First-principles data

In experiments on MoPO5 (Cc), the volume is 12.23 Å³/atom (300 K, diffraction). DFT-PBEsol gives MoPO5 (space group C2/c) a volume per atom of 12.6 Å3/atom.
mBEEF gives B2Cl3I3 (space group P-6) (remark: doubtful: it includes the strain energy of another functional's geometry) a formation enthalpy of -0.70 eV per atom.